With AMSET (on r2SCAN's bands), we obtain for MgZnTe2 (I-42d) (wavelength: 355, thickness: 2000, diameter: 80, bias: 5, gap: HSE06, bands: semilocal, shift: 0.91) (remark: with an input set by hand) a photodiode electron mobility μ_n of 329.5 cm2/V·s and a mobility μ_p of holes in the photodiode material of 39.3 cm2/V·s.

Calculations on the (101) surface of Zn2HfTiN4 (Pc) with r2SCAN (remark: may be polar) yield an E_surf of 1.88 J m-2.

With r2SCAN, we obtain for Cs4Hg3ZnIn2Ga2Te12 (C2/c) a ρ of 5.41 g/cm³, an energy relative to the most stable decomposition products of 1 meV atom⁻¹ and a cohesive energy E_c of 2.52 eV/atom.

With r2SCAN+U, we obtain for rhombohedral MnMgO2 (R-3m) a G-modulus of 94 GPa and a Young's modulus of 236 GPa.

With r2SCAN+U, we obtain for monoclinic ScCu2O4 (C2/c) a r2SCAN+U BTE phonon MFP at 50% thermal conductivity accumulation at 300 K of 44.5 nm, a four-phonon contribution to the total scattering rate of heat-carrying phonons at 300 K (BTE, r2SCAN+U) of 3.1 % and an increase in κ_L for isotopically pure versus natural material at 300 K in r2SCAN+U of 1.3 %.

Calculations on rhombohedral B2P2O7F2 (R-3) with r2SCAN yield a bulk modulus of 32 GPa.

Calculations on CuAl6Ge2 (P-62m) with r2SCAN yield a ρ of 4.20 g/cm³, an energy relative to the most stable decomposition products of 131 meV atom⁻¹, a cohesive energy E_c of 3.63 eV/atom and an electronic density of states at the Fermi level N(E_F) of 0.38 per eV per atom.

Calculations on KAlTe2 (I-42d) with r2SCAN+rVV10 yield a theoretical E_gap of 2.67 eV.

With r2SCAN, we obtain for the (40-41) surface of SbAs3O6 (R3c) (remark: perhaps lowered by a distortion) an E_surf of 0.21 J m-2.

Calculations on the hexagonal Ta2CN (10-12) surface (P63/mmc) with r2SCAN yield a work function Φ of 3.70 eV.

With r2SCAN+U, we obtain for MoO3 (R3c) a ρ of 4.45 g/cm³ and an energy relative to the most stable decomposition products of 14 meV atom⁻¹. Experiment gives MoO3 (Pnma) a density of 4.696 g/cm³ (299 K).

Calculations on ilmenite-type NbLiO3 (R-3) with HSE06 yield a heat of formation of -2.63 eV/atom. Experimentally, NbLiO3 (rhombohedral, R3c) has a formation enthalpy of -2.782 eV/atom (powder, 298 K, oxide melt solution calorimetry with thermochemical cycle).

Calculations on orthorhombic NiBi2O6 (Pbcn) with r2SCAN+U yield a heat of formation of -1.02 eV/atom.

Calculations on trigonal ZnCdS2 (P3m1) (temperature: 300) with Boltzmann equation in PET-MAD, on a structure that the potential relaxed and DFT didn't yield an off-diagonal fraction κ_OD/κ_L at 300 K (phonon Boltzmann transport, MLFF) of 2.56 %, a four-phonon scattering fraction for heat-carrying phonons at 300 K (BTE, MLIP) of 20.3 %, a phonon mean free path at 50% cumulative lattice thermal conductivity at 300 K (BTE, machine-learning potential) of 77.4 nm, a lattice contribution to the a-axis thermal conductivity at 300 K (MLFF + BTE) of 6.53 W/m·K, a κ_L along b at 300 K (BTE, MLIP) of 6.53 W/m·K and a c-axis lattice thermal conductivity at 300 K from the Boltzmann transport equation with a machine-learned potential of 5.55 W/m·K.

With r2SCAN+rVV10, we obtain for tetragonal Sn2HfO4 (P42/mbc) a cell volume per atom of 16.9 Å³ per atom.

Calculations on monoclinic Sn5O9 (P2/m) with r2SCAN yield a heat of formation of -1.78 eV/atom.